Within DFT (PBEsol), InGaO₃ (indium gallium oxide) (I4/mcm) (pressure: 5 GPa) is found to have a relative volume change of -2.931 %. HfNbCN (P3m1) was studied in PET-OMAD-S (machine-learned potential), where its E_f equals -0.9 eV atom⁻¹. Sn2Ge5Si5 (P3m1) was studied in DFT (PBE), where its V/N equals 24 Å³ per atom. Within DFT (LDA), a sheet of HfSnS4 (+3% uniaxial strain along a shortest lattice vector) is found to have an EA of 6.4 eV. Within DFT (r2SCAN), ordered In₀.₂₅Ga₀.₇₅As₀.₅Sb₀.₅ (P3m1) (+2.4% biaxial strain parallel to (0001)) (remark: without LO-TO splitting) is found to have a highest phonon wavenumber at q = 0 (without LO–TO splitting) of 242 cm⁻¹. Within DFT (PBEsol), InAl₂Sb₂As (Imm2) is found to have a softest optical mode frequency at q = 0 (negative if unstable) of 45.79 cm⁻¹. Within PET-MAD-S 1.6 (machine-learned potential), the Ti-Pd-Zn compound TiPdZn₂ (Fm3̄m) is found to have a V/N of 14 Å³ per atom. Within MACE-MPA-0+D3(BJ) (machine-learned potential), ordered Hf₀.₅Zr₀.₅SSe (P3̄m1) (uniaxial ε_[11̄00] = +3%, ε⊥ = 0) is found to have a strain energy of 7.824 meV/atom and a longitudinal stress in uniaxial tension (+) or compression (−) of 3.439 GPa. Within MEAM (force field), Mn3FeCo12 (P4/mmm) is found to have a V/N of 11 Å³ per atom. Within HSE06@PBE, ditantalum pentoxide (Cmmm) (uniaxial strain ε = +2% along [010]) is found to have a computed band-gap energy of 4.0 eV. As measured, unstrained Ta2O5 (phase not stated) has a band gap of 3.9 eV. the Co-Ni-Cu compound CoNi₂Cu (P2/m) (-2.4% biaxial strain parallel to (010)) was studied in MACE-MPA-0 (machine-learned potential), where its strain energy equals 14.97 meV/atom and its ⟨σ∥⟩ (tension positive) equals -9.183 GPa. Within PBE+D3(BJ), Sb4SeTe5 (R-3m) is found to have a softest optical mode frequency at q = 0 (negative if unstable) of 23.20 cm⁻¹. antifluorite dilithium selenide was studied in PBE0, where its computed smallest direct gap equals 4.989 eV. Cd₂ZnSe₃ (cadmium zinc selenide) (P3m1) was studied in DFT (PBEsol), where its computed band-gap energy equals 0.5 eV. Experiment gives Cd2ZnSe3 (alloy, P63mc) a band gap of 1.99 eV (295 K, photoluminescence). Within DFT (PBEsol), monoclinic cobalt diantimonide (P2₁/c) (uniaxial strain ε = -1.2% along [100]) is found to have a maximum first-shell Co–neighbour separation r_max of 2.573 Å and an average lateral strain of 0.354 %. Y3Ag4 (R-3) was studied in PET-OMat-S (machine-learned potential) (remark: without LO-TO splitting), where its highest phonon wavenumber at q = 0 (without LO–TO splitting) equals 156 cm⁻¹. Within PET-OMat-S (machine-learned potential), zinc blende cadmium monosulfide (+0.75% biaxial strain parallel to (110)) is found to have a V/N of 26 Å³ per atom. Measurements on unstrained CdS (F-43m) find a volume of 24.81 Å³/atom (diffraction). Sc₂Ni₂SnS (scandium nickel tin sulfide) (R3m) (+1% biaxial strain parallel to (0001)) was studied in DFT (LDA) (remark: doubtful), where its average DOS within approximately ±0.2 eV of the Fermi level equals 0.126 states/eV per atom. Mo2SeTe3 (P3m1) (-1.2% biaxial strain in the (0001) plane) was studied in DFT (LDA), where its conduction-band effective mass equals 0.48 mₑ. Within PET-OMAD-S (machine-learned potential), BeCd₃S₂Se₂ (P3m1) (remark: without LO-TO splitting) is found to have a highest phonon wavenumber at q = 0 (without LO–TO splitting) of 565 cm⁻¹. AsMn₂SbO₆ (R3m) (ε_biax = +3% in the (0001) plane, all other strains zero) was studied in DFT (PBE), where its computed band-gap energy equals 0.0 eV. ordered Cd₀.₅Mg₀.₅S₀.₅Se₀.₅ (P3m1) was studied in DFT (PBE), where its hole effective mass mh* harmonically averaged over directions equals 0.444 mₑ. the Zr-Mn compound ZrMn₂ (Fd3̄m) was studied in DFT (PBEsol), where its E_f equals -0.2 eV atom⁻¹. Measurements on ZrMn2 (P63/mmc) find a formation enthalpy of -74.1 kJ/mol, or -0.256 eV/atom (powder, high-temperature direct synthesis calorimetry). Within rigid-ion Morse (force field), Ba₂TiSnO₆ (barium titanium tin oxide) (P4/mmm) (+1% biaxial strain parallel to (110)) is found to have a strain energy of 1.993 meV/atom and a ⟨σ∥⟩ (tension positive) of 2.346 GPa.